First-principles data

Ge [P63/mmc] was studied in r2SCAN meta-GGA (remark: without LO-TO splitting), where its highest optical phonon frequency at Γ equals 104 cm^-1. In the lab, Ge (P63/mmc) shows a highest zone-centre phonon of 299 cm⁻¹ (4-layer polytype, powder, Raman). D022 NbAl3 was studied in MACE-MPA-0 (machine-learned potential) (remark: without LO-TO splitting), where its highest optical phonon frequency at Γ equals 363 cm^-1. MoZrSe4 [P-6m2] (-1% biaxial strain in the (0001) plane) was studied in GFN1-xTB (tight binding) (remark: doubtful: it relaxed to a cell whose proportions differ from the given one's by over 8%; without LO-TO splitting), where its highest optical phonon frequency at Γ equals 273 cm^-1. B2NAs [P-4m2] was studied in MACE-MPA-0 (machine-learned potential) (remark: doubtful: it relaxed to a cell whose proportions differ from the given one's by over 8%; without LO-TO splitting), where its highest optical phonon frequency at Γ equals 773 cm^-1. Within r2SCAN meta-GGA, GaAlAsSb [Pmm2] (on the lattice of GaAlPSb) (remark: without LO-TO splitting) is found to have a highest optical phonon frequency at Γ of 370 cm^-1. Within WC, LaRh3B [Pm-3m] (remark: without LO-TO splitting) is found to have a highest optical phonon frequency at Γ of 486 cm^-1. Fe2MnNi [P2/m] was studied in SevenNet-l3i5 (machine-learned potential) (remark: without LO-TO splitting), where its highest optical phonon frequency at Γ equals 336 cm^-1. Within SevenNet-0+D3(BJ) (machine-learned potential), Sc2AlN3 [I4/mmm] (+3% uniaxial strain along [110]) (remark: without LO-TO splitting) is found to have a highest optical phonon frequency at Γ of 726 cm^-1. Li7HfO6 [R3] was studied in SevenNet-0 (machine-learned potential) (remark: without LO-TO splitting), where its highest optical phonon frequency at Γ equals 640 cm^-1. Within DFT (PBEsol), hexagonal diamond Si [P63/mmc] (-1% uniaxial strain along [1-100]) (remark: without LO-TO splitting) is found to have a highest optical phonon frequency at Γ of 508 cm^-1. As measured, unstrained Si (4-layer polytype, P63/mmc) has a highest zone-centre phonon of 516 cm⁻¹ (powder, Raman at room temperature). Within DFT-LDA, CoNiAl2 [P4/mmm] (+2.4% biaxial strain in the (100) plane, other dimensions held) (remark: without LO-TO splitting) is found to have a highest optical phonon frequency at Γ of 364 cm^-1. Within r2SCAN meta-GGA, rock-salt NaBr [Fm-3m] (remark: without LO-TO splitting) is found to have a highest optical phonon frequency at Γ of 141 cm^-1. Experimentally, NaBr (Fm-3m) has a highest zone-centre phonon of 135 cm⁻¹ (film, far-infrared transmission). Within PET-OMat-S (machine-learned potential), Ru2ZrN3 [I4/mmm] (remark: without LO-TO splitting) is found to have a highest optical phonon frequency at Γ of 547 cm^-1. Ge3SSe2 [P-3m1] was studied in MACE-MPA-0 (machine-learned potential) (remark: without LO-TO splitting), where its highest optical phonon frequency at Γ equals 217 cm^-1. rock-salt HfC [Fm-3m] was studied in vdW-DF2 (remark: without LO-TO splitting), where its highest optical phonon frequency at Γ equals 380 cm^-1. Within SevenNet-l3i5 (machine-learned potential), Ba2NbSnO6 [P4/mmm] (remark: without LO-TO splitting) is found to have a highest optical phonon frequency at Γ of 554 cm^-1. A sheet of AgP2BiSe6 was studied in PET-OMAD-S (machine-learned potential) (remark: without LO-TO splitting), where its highest optical phonon frequency at Γ equals 439 cm^-1. Within PBE+D3(BJ), Bi2S2Se [P-3m1] (remark: without LO-TO splitting) is found to have a highest optical phonon frequency at Γ of 215 cm^-1. Within r2SCAN meta-GGA, L12 NbRu3 (-2.4% biaxial strain in the (001) plane, other dimensions held) (remark: without LO-TO splitting) is found to have a highest optical phonon frequency at Γ of 235 cm^-1. WMoAl10 [P312] was studied in PET-OMAD-S (machine-learned potential) (remark: without LO-TO splitting), where its highest optical phonon frequency at Γ equals 394 cm^-1. Mg3ZnO4 [Cmmm] (-0.8% uniaxial strain along [010]) was studied in PET-OMat-S (machine-learned potential) (remark: without LO-TO splitting), where its highest optical phonon frequency at Γ equals 550 cm^-1. Within PET-OMAD-S (machine-learned potential), CaF2-type PtAl2 (-1% biaxial strain in the (001) plane) (remark: without LO-TO splitting) is found to have a highest optical phonon frequency at Γ of 306 cm^-1. Sn3STe2 [I4/mmm] was studied in PET-MAD-S 1.6 (machine-learned potential) (remark: without LO-TO splitting), where its highest optical phonon frequency at Γ equals 130 cm^-1. Within DFT (PBEsol), Mg2CdZnO4 [Pm] (+2% biaxial strain in the (001) plane, other dimensions held) (remark: without LO-TO splitting) is found to have a highest optical phonon frequency at Γ of 546 cm^-1. Li2Sn [Fm-3m] was studied in optB86b-vdW (remark: without LO-TO splitting), where its highest optical phonon frequency at Γ equals 276 cm^-1. Within MACE-MPA-0+D3(BJ) (machine-learned potential), Al2TeSe [R3m] (remark: without LO-TO splitting) is found to have a highest optical phonon frequency at Γ of 402 cm^-1. GaP was studied in DFT (PBEsol) (remark: without LO-TO splitting), where its highest optical phonon frequency at Γ equals 365 cm^-1. Measurements on it find a highest zone-centre phonon of 367 cm⁻¹ (zinc blende, Raman spectroscopy). PdCuNiSn [Pmn21] was studied in DFT-LDA (remark: without LO-TO splitting), where its highest optical phonon frequency at Γ equals 244 cm^-1. beta-SiC (-2% biaxial strain in the (001) plane) was studied in DFT (PBEsol) (remark: without LO-TO splitting), where its highest optical phonon frequency at Γ equals 815 cm^-1. Measurements on unstrained SiC (3C (zinc blende), F-43m) find a highest zone-centre phonon of 797.5 cm⁻¹ (292 K, FTIR reflectance). Within DFT (PBEsol), defect chalcopyrite HgGa2S4 [I-4] (+1% biaxial strain in the (001) plane) (remark: without LO-TO splitting) is found to have a highest optical phonon frequency at Γ of 355 cm^-1. Within DFT (PBEsol), Li4AuCuSb2 [R3m] (remark: without LO-TO splitting) is found to have a highest optical phonon frequency at Γ of 382 cm^-1. SnPBr [P3m1] (at 0.5 GPa) was studied in r2SCAN+rVV10 (remark: without LO-TO splitting), where its highest optical phonon frequency at Γ equals 319 cm^-1.